Simulation summary

TaW (Cmm2, no. 35) by DFT-PBEsol => average volume per atom 16.5 Å3/atom
ordered Sc0.5Al0.25In0.25N (P2/m, no. 10) by DFT-PBEsol => average volume per atom 10.9 Å3/atom
TaTiSi2 (R-3m, no. 166) by DFT-PBEsol => average volume per atom 16.3 Å3/atom
Cs2SiCl5F (I4mm) by DFT (r2SCAN) => average volume per atom 29.2 Å3/atom
Fe3Rh3SiGe2 (P-6, no. 174) by DFT-PBEsol => average volume per atom 13.6 Å3/atom
WHf2MoSe8 (Pmm2) by rev-vdW-DF2 => average volume per atom 22.9 Å3/atom
ordered MgS0.75Te0.25 (P3m1, no. 156) by PET-OMat-S (machine-learned potential) => average volume per atom 25.6 Å3/atom
ordered YSc2Al0.5Ga0.5N4 (P1, no. 1) by DFT (r2SCAN) => average volume per atom 11.8 Å3/atom
Cd3F2Cl4 (I4/mmm, no. 139) by optB88-vdW => average volume per atom 27.9 Å3/atom
C54 TiSi2 by DFT (LDA) => average volume per atom 13.5 Å3/atom; vs measured: volume = 14.14 Å³/atom (diffraction)
ZrHf2Ta2N5 (Imm2) by DFT-PBE => average volume per atom 11.4 Å3/atom
cubic CsO4Cl by DFT-PBE => average volume per atom 22.0 Å3/atom; vs measured: volume = 21.01 Å³/atom (diffraction)